First-principles data

TiMoN in P3m1
functional: SevenNet-l3i5 (machine-learned potential)
remark: without LO-TO splitting
highest zone-center phonon frequency: 542 cm⁻¹

cubic RbGeBr3 in Pm-3m
functional: PBE+D3(BJ)
remark: without LO-TO splitting
highest zone-center phonon frequency: 81 cm⁻¹

Sr2HfPbO6 in P4/mmm
functional: MACE-MPA-0 (machine-learned potential)
remark: without LO-TO splitting
highest zone-center phonon frequency: 736 cm⁻¹

rock-salt SnP in Fm-3m, -1.5% [001] uniaxial strain
functional: PBEsol
remark: without LO-TO splitting
highest zone-center phonon frequency: 179 cm⁻¹

tetragonal LaOBiS2
functional: PBE+D3(BJ)
remark: without LO-TO splitting
highest zone-center phonon frequency: 492 cm⁻¹

ZnSiN2 in P3m1, +3.6% biaxial strain in the (0001) plane, other dimensions held
functional: LDA
remark: without LO-TO splitting
highest zone-center phonon frequency: 966 cm⁻¹

Ti2Ag in I4/mmm, +3% [110] uniaxial strain
functional: EAM (force field)
remark: without LO-TO splitting
highest zone-center phonon frequency: 242 cm⁻¹

α-Bi2Se3
functional: r2SCAN+rVV10
remark: without LO-TO splitting
highest zone-center phonon frequency: 183 cm⁻¹
lab value: highest zone-centre phonon = 178.2 cm⁻¹ (rhombohedral tetradymite, single crystal, 10 K, Raman scattering)

GeSi3O8 in Immm, biaxially strained by +3% in the (010) plane, cell otherwise fixed
functional: rigid-ion Morse (force field)
remark: without LO-TO splitting
highest zone-center phonon frequency: 961 cm⁻¹

α-SnO in P4/nmm, +3.6% biaxial strain in the (001) plane, other dimensions held
functional: PBE+D3(BJ)
remark: without LO-TO splitting
highest zone-center phonon frequency: 386 cm⁻¹

ScInN2 in R-3m
functional: PET-OMat-S (machine-learned potential)
remark: without LO-TO splitting
highest zone-center phonon frequency: 545 cm⁻¹

WS2 in P63/mmc, +3% (0001) biaxial strain
functional: r2SCAN+D3(BJ)-ATM
remark: without LO-TO splitting
highest zone-center phonon frequency: 426 cm⁻¹
lab value: unstrained WS2 (P63/mmc): highest zone-centre phonon = 438.3 cm⁻¹ (powder, 300 K, infrared reflectance)